Simulation summary

With optB88-vdW, we obtain for a free-standing 2D crystal of alpha-tin monoxide (5 layers) a computed band gap of 0.66 eV. When SnO (P4/nmm) is measured, the optical gap is 4.2 eV (nanostructure, 1 layer, electron energy-loss onset). With PBE0@PBE, we obtain for a free-standing 2D crystal of SiH (#164) (3 layers) an electron affinity of 2.38 eV. Calculations on wurtzite-derived magnesium germanium nitride with GGA-PBE yield a lattice constant a of 5.554 Å, a lattice constant b of 6.666 Å, a lattice constant c of 5.228 Å, a density of 4.288 g/cm³, a mean distance to the nearest neighbour of 1.931 Å and a shortest distance between two atoms of 1.871 Å. Experiment gives it a = 5.502, b = 6.625, c = 5.184 Å (293 K, powder XRD, on the paper's own axes) and a density of 4.41 g/cm³ (X-ray density, X-ray powder diffraction). With GGA-PBEsol, we obtain for a neutral Ge-on-Ga antisite defect (Ge_Ga) in CaGaGe (#194) (36-atom cell, from the pure elements) a defect formation energy of 0.44 eV. Calculations on the (010) surface of HfO2 (Pca21) (10.1 Å film) with HSE06@PBE yield an electron affinity of 3.00 eV. In the lab, HfO2 (phase not stated) shows an electron affinity of 2.7 eV. With MEAM (force field), we obtain for the (010) face of MoPt2-type VPt2 (9.6 Å film) a surface energy of 2.70 J/m². Calculations on a sheet of BiAlS3 (P3m1) (2 layers) with HSEsol yield a computed band gap of 1.11 eV. With MACE-MPA-0 (machine-learned potential), we obtain for the (010) face of Hf3CoPd2Ge3 (#38) (5.9 Å film) a surface energy of 1.98 J/m².